Calculated properties

PBE+D3(BJ) gives a nanosheet of rhombohedral ordered InTe0.5Se0.5 (space group #160) (3 layers) (remark: doubtful) an ionization potential of 4.82 eV. r2SCAN meta-GGA gives a rhombohedral In2GaAl2As5(11-20) slab (space group #160) (4.1 Å film) an ionization potential of 5.61 eV. DFT (PBE) gives manganese replacing zinc (site 1 of 2) in rhombohedral Mg2CdZn2O5 (space group #160) (16.7% Mn) a lattice constant a of 3.324 Å, a lattice constant c of 41.39 Å, a mean distance from the doped site to its 4 nearest neighbours of 2.025 Å and a change in volume per atom of 0.387 %. SevenNet-l3i5 (machine-learned potential) gives a monoclinic TaNbO5(010) slab (space group #8) (9.6 Å film) a surface energy of 0.75 J/m2. HSE06 hybrid DFT gives MnTe2 (space group Pa-3) a largest spin moment on one atom of 1.227 μB. In the lab, it shows an ordered moment of 4.28 μB (for Mn, at 4 K). DFT (PBEsol) gives nitrogen replacing oxygen in low quartz (SiO2) (16.7% N) a net spin moment of the cell of 1 μB. DFT (PBEsol) gives a cubic TiRuAgAl(110) slab (space group #216) (8.9 Å film) a work function of 4.53 eV. PET-OMat-S (machine-learned potential) predicts that the (110) surface of WMoSi4 (space group Cmme) (3.9 Å film) has a surface energy of 2.43 J/m2. PBE+D2 predicts that a nanosheet of monoclinic Nb2O5 (space group #11) (2 layers) has an ionization potential of 9.26 eV. In the lab, Nb2O5 (phase not stated) shows an ionisation energy of 7.79 eV. DFT (PBE) predicts that zirconium replacing titanium in tetragonal TiMoAl6 (space group #123) (under -1.2% of biaxial strain in the (001) plane, 1 in 4) has a density of states within about 0.4 eV of the Fermi level of 0.338 states/eV per atom. vdW-DF-C09 gives the (001) face of galena (PbS) (11.8 Å film) an ionization potential of 4.58 eV. As measured, PbS (Fm-3m) has an ionisation energy of 5 eV (photoemission threshold). PBE+D3 gives a (100) slab of SnO2 (about 11 Å thick, with S for the outermost O) a work function of 5.67 eV. HSE06 hybrid DFT gives a nanosheet of Sc2SeTeS (remark: doubtful: it includes the strain energy of another functional's geometry) an energy of mixing from Sc2SeTe2 and Sc2SeS2 as such sheets of 44.36 meV/atom. DFT-LDA gives the (001) surface of SnGe5 (space group C2/m) (10.7 Å film, hydrogen-capped) an electron affinity of 4.29 eV. DFT (PBEsol) gives the (110) face of blue gold (AuIn2) (11.5 Å film) a work function of 4.40 eV. r2SCAN meta-GGA predicts that monoclinic In2Ga2AsSb3 (space group #8) has a volume of 30.3 Å³/atom. PW91 predicts that a neutral aluminum-site vacancy in trigonal ordered Ga0.5Al0.5N (space group #156) (36-atom cell, from the pure elements) (remark: doubtful: it includes the strain energy of another functional's geometry) has a formation energy of 8.98 eV. DFT (PBEsol) gives the (001) surface of InBi (space group P4/nmm) (19.6 Å film) (remark: doubtful) a density of states within about 0.2 eV of the Fermi level of 0.331 states/eV per atom. revPBE predicts that a marcasite-type RuSb2(100) slab (6.0 Å film) has a work function of 4.41 eV. r2SCAN meta-GGA predicts that SnSi (space group Imm2) has a shear modulus (Hill average) of 32.23 GPa, a Young's modulus (Hill average) of 81.56 GPa and an energy of mixing from Si and Sn in the I4/mmm structure of 114.3 meV/atom. DFT (PBE) predicts that FeAl2F9 (space group P-3m1) has a largest spin moment on one atom of 4.204 μB. DFT-LDA gives an orthorhombic PtNiSi2(100) slab (space group #31) (5.2 Å film) a work function of 4.78 eV. DFT (PBE) predicts that an orthorhombic TaNbAsP(010) slab (space group #44) (8.5 Å film) has a density of states within about 0.2 eV of the Fermi level of 0.700 states/eV per atom. DFT (PBE) gives a neutral lithium-site vacancy (site 2 of 3) in tetragonal Li6SiWS8 (space group #111) (32-atom cell, from the pure elements) a formation energy of 2.70 eV.